DFT results

- Y4Se5S in P-1: HSE06 calculated electronic band gap 2.12 eV
- LiYSe2 in P-3m1, #164: r2SCAN calculated electronic band gap 1.96 eV
- MgNi2Al in P4/mmm, #123, [110] axis strained uniaxially by +2.25%: r²SCAN+rVV10 calculated electronic band gap 0.00 eV
- Sc4TiVPt6 in C2/m, #12: AM05 calculated electronic band gap 0.00 eV
- Y4Ti4Sn3Ge in I4mm, #107: HSE06 calculated electronic band gap 0.00 eV
- Ba3Ti2O7 in Fmm2, #42, uniaxially strained by -2.25% along [010], zero transverse strain: vdW-DF2 calculated electronic band gap 2.36 eV
- kesterite copper zinc germanium selenide: HISS+SOC calculated electronic band gap 1.39 eV; vs experiment: band gap 1.38 eV (powder, diffuse reflectance)
- rhombohedral molybdenum disulfide: TASK calculated electronic band gap 1.07 eV
- LaPt4Al3 in R-3m, #166, +2.25% equibiaxial strain in (11-20), other strain components zero: HSE06 calculated electronic band gap 0.00 eV
- TiRuAl2 in F-43m, #216: HSEsol calculated electronic band gap 0.85 eV
- TlAgS in P-6m2: HSE06 calculated electronic band gap 0.46 eV
- Y6InBiO2 in Fm-3m, #225: WC calculated electronic band gap 0.00 eV
- SrN6 in Fddd, #70, at 5 GPa: HSE06 calculated electronic band gap 5.04 eV
- SnGe3STe3 in Pm, #6: r2SCAN calculated electronic band gap 0.24 eV
- gamma-MoC in P-6m2, +3% biaxial strain in the (10-10) plane, other dimensions held: sX-LDA calculated electronic band gap 0.00 eV; vs experiment: unstrained MoC (NaCl type, Fm-3m): band gap 0 eV (a metal, no gap)
- Ba2SrCaS4 in P2/m, #10, uniaxially strained by +2.25% along [100], zero transverse strain: sX-LDA calculated electronic band gap 2.58 eV
- HgP2 in Pna2_1, #33: DSH calculated electronic band gap 1.82 eV
- AgSrAs in P4/nmm: HSE06 calculated electronic band gap 0.30 eV
- Al2AsSb in R3m, #160: B3PW91 calculated electronic band gap 1.73 eV
- Mg2CdC3N6 in C2/m, #12: PBE0 calculated electronic band gap 4.86 eV
- SrLa2SnO6 in R3, #146: HSE06 calculated electronic band gap 5.10 eV
- CaMgVI6 in P312, #149, (0001) biaxial strain, ε = -1%: HSE06+D3 calculated electronic band gap 3.98 eV
- AuLi2Zn in F-43m, #216: WC calculated electronic band gap 0.00 eV
- In3BN2P2 in P3m1, #156: PBEsol calculated electronic band gap 0.00 eV